Simulation summary

cubic tripotassium hexafluoroaluminate, starting from the Fm-3m structure by evGW0@r²SCAN → calculated electronic band gap 11.13 eV
ordered GaCl₀.₅Br₂.₅ (space group Pm, No. 6) by HSE06+D3 → calculated electronic band gap 4.70 eV
PtAs2O2 (space group R-3m) by HSE06 → calculated electronic band gap 0.00 eV
CaCuSb2 (space group P4/nmm) by LDA → calculated electronic band gap 0.00 eV
ruthenium germanide (RuGe) (space group P6/mmm, No. 191) by HSEsol → calculated electronic band gap 0.00 eV [measured: RuGe (B20 cubic, P213): band gap 0.15 eV (ceramic, electrical resistivity)]
ZrSn2S6 (space group P-31m), P-31m order with 67% unlike pairs by EV93 → calculated electronic band gap 1.05 eV
Cd3HgTe4 (space group Pm-3m) by MS-PBEl → calculated electronic band gap 0.00 eV [measured: Cd0.75Hg0.25Te (alloy, F-43m): optical gap 1.03 eV (film, electrodeposited, annealed at 300 C, optical absorption)]
HgScAlSe₂Te₂ (space group C2, No. 5), using the HgAlGaSe₂Te₂ cell parameters by SCAN → calculated electronic band gap 1.11 eV
Sc4O (space group Cmce), +2.4% shear strain between [001] and [010] by r2SCAN → calculated electronic band gap 0.00 eV
intermetallic NbMnPt₄Al₂ (space group P4/mmm, No. 123) by HSE06 (remark: not the ground state) → calculated electronic band gap 0.00 eV
intermetallic BaLa₂Ir (space group R3̄m, No. 166) by vdW-DF-cx → calculated electronic band gap 0.00 eV
strontium lead hydride (Sr₃PbH₂) (space group Cmcm, No. 63), using the Ca₃PbH₂ cell parameters by r2SCAN → calculated electronic band gap 0.46 eV
RuBi4Br2 (space group I4/m) by HSE06+D3 → calculated electronic band gap 1.23 eV
mercuric cyanamide (HgCN₂) (space group P2₁/c, No. 14), 8 GPa by optB88-vdW → calculated electronic band gap 1.82 eV
Sr₂ZnPBi (space group Cmc2₁, No. 36) by HSE06 → calculated electronic band gap 0.30 eV
iron palladium fluoride (FePdF₆) (space group R3̄, No. 148) by PBEsol+DMFT → calculated electronic band gap 0.62 eV